Computed values

At the SevenNet-0 (machine-learned potential) level, YScN2 (C2/m) shows an atomic volume of 13.2 Å^3/atom. According to r2SCAN+SOC, Ba6KRb (P-6m2) has a mean density of states in a window of roughly ±0.4 eV centred on E_F of 1.534 states/eV per atom. At the BLYP level, the (110) facet of AlInN2 (I-42d) (8.2 Å thick film) (remark: doubtful: it includes the strain energy of another functional's geometry) shows a specific surface energy of 1.59 J m⁻². According to HSE06, FeSi-type RuSi (P213) (remark: doubtful: the step to a band edge, which was taken from another method's bands, may not hold here) has a calculated bandgap of 0.65 eV. When RuSi (P213) is measured, the band gap is 0.26 eV (electrical transport). At the LDA level, AlGa2B3N3P3 (P-62m) shows an atomic volume of 14.5 Å^3/atom. According to SevenNet-l3i5 (machine-learned potential), a H-for-O substitution (site 2 of 2) in TiSrO3 (P4/mbm) (substituted fraction x = 1/18) has a substitution energy E_sub of 4.12 eV. At the PBE+D3(BJ) level, a freestanding sheet of Ni2PClBr2 (Pmm2) (layer count 2) (remark: doubtful) shows a work function φ of 5.57 eV. According to PBE, Bi2Tl (P6/mmm) has a lattice parameter a of 5.739 Å and a lattice constant c of 3.439 Å. Experiment gives it a = 5.68, c = 3.37 Å (hexagonal AlB2-type, powder XRD).